Computed values

compound; symmetry; case; method; remark; result; experimental value
InAl2P2As; I-4m2, #119; -; PBEsol; -; K0 75 GPa; -
D022 TiAl3; -; at 3 GPa; PET-OMAD-S (machine-learned potential); -; "C44 99.98 GPa; Poisson's ratio from the Hill-averaged bulk and shear moduli 0.188; longitudinal wave speed cL in a polycrystal 8.144 km/s; S-wave velocity of the polycrystalline material 5.049 km/s; Debye characteristic temperature from elastic data 669.6 K"; "TiAl3 (I4/mmm) at ambient pressure: Poisson's ratio 0.18; TiAl3 (tetragonal, I4/mmm) at ambient pressure: C44 92 GPa (single crystal); TiAl3 (I4/mmm) at ambient pressure: Debye temperature 681 K (single crystal, 295 K, from elastic constants, ultrasonic velocities)"
W3Re2; R-3m; -; SevenNet-l3i5 (machine-learned potential); -; heat of formation 0.04 eV per atom; -
CdZnSSe; P3m1, #156; -; PET-OMAD-S (machine-learned potential); without LO-TO splitting; highest Γ-point phonon frequency 293 1/cm; -
WRuSi; F-43m, #216; -; MACE-MPA-0 (machine-learned potential); -; heat of formation -0.12 eV per atom; -
hexagonal La2O3; -; +1.2% biaxial strain in the (0001) plane; PBEsol; -; "lowest optical-branch frequency at the BZ center (negative for an imaginary mode) 104.0 1/cm; mean κ_lat (T = 300 K) 3.351 W/mK; basal-plane (⊥ c) lattice thermal conductivity at T = 300 K 3.269 W/mK; c-axis phonon thermal conductivity κph at T = 300 K 3.515 W/mK; directionally averaged lattice thermal conductivity at 300 K without isotope scattering 3.352 W/mK"; -
In3P2N; I-4m2, #119; -; PBEsol; -; K0 82 GPa; -
In2GaN3; P-3m1, #164; -; PBEsol; -; "C33 387.5 GPa; C44 102.5 GPa; Poisson's ratio from the Hill-averaged bulk and shear moduli 0.288; longitudinal wave speed cL in a polycrystal 6.221 km/s; S-wave velocity of the polycrystalline material 3.396 km/s; Debye characteristic temperature from elastic data 499.4 K"; -
Na2BrCl; P4/mmm, #123; -; PBEsol; -; "mass density 2.796 g/cm^3; nearest-neighbor distance averaged over all atoms 2.881 angstrom; average distance between Cl and its 6 nearest neighbours 2.883 angstrom; average distance between Br and its 6 nearest neighbours 2.883 angstrom"; -
HfWRuC; P-6m2, #187; -; PET-OMAD-S (machine-learned potential); -; lowest optical-branch frequency at the BZ center (negative for an imaginary mode) 38.17 1/cm; -
half-Heusler ScNiSb; -; at 2.5 GPa; LDA (VWN); doubtful: the gap is so narrow that the bands may be inverted; electron effective mass m* 0.82 m₀; -
Ti2HfC3; I4/mmm, #139; -; LDA; without LO-TO splitting; highest Γ-point phonon frequency 691 1/cm; -
Cd2HgSSe2; I-4m2, #119; -; PBEsol; -; "isotropic shear modulus μ (Hill approximation) 15.34 GPa; isotropic Young's modulus in the Voigt–Reuss–Hill (VRH) scheme 42.10 GPa; C11 81.16 GPa; C12 35.34 GPa; C13 49.12 GPa; C33 65.51 GPa"; -
CuRh; P-3m1, #164; -; r²SCAN; without LO-TO splitting; highest Γ-point phonon frequency 253 1/cm; -
kotulskite (PdTe); P63/mmc; +0.75% biaxial strain in the (0001) plane; r²SCAN; -; "average DOS within approximately ±0.2 eV of the Fermi level 0.492 states/eV per atom; average Fermi velocity 5.960 10⁵ m/s; free-carrier plasma energy averaged over all directions 5.647 eV; Drude ħω_p (ab-plane component) 5.133 eV; Drude plasma energy ħω_p along the c axis 6.556 eV; ρ × λ (directional average) 10.31 10⁻¹⁶ Ω m²"; -
B2NP; P-4m2, #115; +4.5% uniaxial strain along [001]; GW (G₀W₀@LDA); -; computed min. direct gap 1.784 eV; -
BeHgS2; R3m, #160; +3.6% uniaxial strain along [0001]; LAK; -; electron effective mass m* 0.17 m₀; -
Ga2AlP2Sb; I-4m2, #119; -; WC; -; reciprocal of the direction-averaged inverse hole effective mass 0.159 m₀; -
delafossite CuInO2; R-3m; at 3 GPa; PBEsol; -; "unit-cell edge length a 3.276 angstrom; cell parameter along the c axis 17.28 angstrom; mass density 6.527 g/cm^3; nearest-neighbor distance averaged over all atoms 1.904 angstrom; shortest Cu–X distance (X in the first shell) 1.816 angstrom; maximum first-shell bond length around copper 1.816 angstrom"; CuInO2 (3-layer polytype, R-3m) at ambient pressure: a = 3.29, c = 17.39 Å (powder)
spinel CdAl2S4; Fd-3m, #227; -; LDA; -; electron effective mass m* 0.35 m₀; -
WP; P-6m2, #187; -; PET-OMAD-S (machine-learned potential); without LO-TO splitting; highest Γ-point phonon frequency 405 1/cm; -
HfZrCAs; P3m1; -; PBEsol; -; "ρ × λ (directional average) 13.90 10⁻¹⁶ Ω m²; bulk resistivity × MFP, basal plane 10.95 10⁻¹⁶ Ω m²; c-axis resistivity scaling figure of merit (ρ0λ) 30.21 10⁻¹⁶ Ω m²; Poisson's ratio from the Hill-averaged bulk and shear moduli 0.369; longitudinal wave speed cL in a polycrystal 4.982 km/s; S-wave velocity of the polycrystalline material 2.270 km/s"; -
InGaAlP3; P3m1; -; HSE03; -; computed energy gap 1.79 eV; -
GaAl2BN4; I-42m; +0.8% biaxial strain in the (100) plane; HSE06@PBE; -; computed energy gap 4.32 eV; -